Computed values

We ran BEEF-vdW on TaAu3 [P4/mmm] and found that its atomic volume is 18 A^3/atom.
When r-BN [R3m] (-1% uniaxial strain along [11-20]) is calculated with rev-vdW-DF2, the atomic volume is 9 A^3/atom. Experimentally, unstrained BN (F-43m) has a volume of 5.91 Å³/atom (diffraction).
We ran GGA-PBEsol on Zr2N [I41/amd] (+3% biaxial strain in the (001) plane) and found that its atomic volume is 17 A^3/atom.
We ran PBEsol+D3 on PbCd2S2Te [P3m1] and found that its atomic volume is 31 A^3/atom.
We ran PET-OMAD-S (machine-learned potential) on Tl2AgRbBrCl3 [Pm] and found that its atomic volume is 32 A^3/atom.
We ran DFT-LDA on ZnPtBaGe2 [I-4m2] and found that its atomic volume is 20 A^3/atom.
We ran GGA-PBEsol on SnCa3F2 [Cmcm] (biaxial ε_∥ = -0.8%, (001) plane) and found that its atomic volume is 22 A^3/atom.
We ran GGA-PBEsol on Au2AgIn2Sn [P-4m2] (-1.5% biaxial strain in the (001) plane) and found that its atomic volume is 23 A^3/atom.
When Zn4Mg3S7 [R3m] is calculated with GGA-PBEsol, the atomic volume is 21 A^3/atom.
We ran TPSS on BeCN2 [I-4m2] (at 10 GPa) and found that its atomic volume is 9 A^3/atom.
We ran MACE-MPA-0+D3(BJ) (machine-learned potential) on NbBiBa2O6 [C2/m] (+0.8% [001] uniaxial strain) and found that its atomic volume is 16 A^3/atom.
We ran GGA-PBEsol on PtHfSi [Pnma] and found that its atomic volume is 16 A^3/atom. As measured, it has a volume of 15.91 Å³/atom (diffraction).
When Bi3Mg4Cs [P4/mmm] is calculated with r²SCAN+SOC, the atomic volume is 34 A^3/atom.
When In3AuBa2 [Cm] (P = 2 GPa) is calculated with r²SCAN+SOC, the atomic volume is 29 A^3/atom.
We ran MACE-MPA-0 (machine-learned potential) on Ru3Cu2Al5 [P4/mmm] and found that its atomic volume is 13 A^3/atom.
We ran HSE06 hybrid DFT on Sn3AgAu4 [Pmm2] (+2% [001] uniaxial strain) and found that its atomic volume is 22 A^3/atom.
When C54 titanium disilicide is calculated with GGA-PBEsol, the atomic volume is 14 A^3/atom. Experiment gives it a volume of 14.14 Å³/atom (diffraction).
When Al2Pt3Sr [P6/mmm] is calculated with r2SCAN meta-GGA, the atomic volume is 18 A^3/atom. Experimentally, it has a volume of 18.02 Å³/atom (293 K, diffraction).
We ran MACE-MPA-0 (machine-learned potential) on AgRhCa2N [P4/mmm] and found that its atomic volume is 19 A^3/atom.
We ran r2SCAN meta-GGA on GaNiMo [Imma] and found that its atomic volume is 13 A^3/atom.
We ran r²SCAN+D3(BJ) on rhombohedral sulfur (P = 1 GPa) and found that its atomic volume is 22 A^3/atom. When S (R-3) at ambient pressure is measured, the volume is 23.56 Å³/atom (183 K, diffraction).
We ran HSE06 hybrid DFT on GaAsO3 [R3m] and found that its atomic volume is 13 A^3/atom.
We ran GGA-PBEsol on PdSbAs [Pmn2_1] (biaxial ε_∥ = +1.6%, (001) plane) and found that its atomic volume is 21 A^3/atom.
We ran GGA-PBEsol on SiGe [P-3m1] and found that its atomic volume is 21 A^3/atom.
When Rh2MgCaC2 [Fmmm] is calculated with HISS, the atomic volume is 15 A^3/atom.
We ran rVV10 on PbSnS2 [Pm] and found that its atomic volume is 26 A^3/atom.
We ran GGA-PBEsol on Ag4Mg2Sr5Ba [I4/mmm] and found that its atomic volume is 31 A^3/atom.
We ran rev-vdW-DF2 on B2 ruthenium aluminide (-1.2% [001] uniaxial strain) and found that its atomic volume is 13 A^3/atom. As measured, unstrained RuAl (Pm-3m) has a volume of 13.39 Å³/atom (diffraction).
We ran HSEsol on Y6AgAu3In2 [I4mm] and found that its atomic volume is 24 A^3/atom.
We ran PET-OMat-S (machine-learned potential) on ferroelectric LiNbO3 [R3c] (at 6 GPa) and found that its atomic volume is 11 A^3/atom. In the lab, LiNbO3 (R3c) at ambient pressure shows a volume of 10.62 Å³/atom (293 K, diffraction).
When BaZnO2 (barium zincate) [Cmcm] (P = 10 GPa) is calculated with r2SCAN meta-GGA, the atomic volume is 14 A^3/atom. Experimentally, BaZnO2 (P3121) at ambient pressure has a volume of 16.84 Å³/atom (diffraction).
We ran PET-OMat-S (machine-learned potential) on TiRb2Br4I2 [C2/m] and found that its atomic volume is 39 A^3/atom.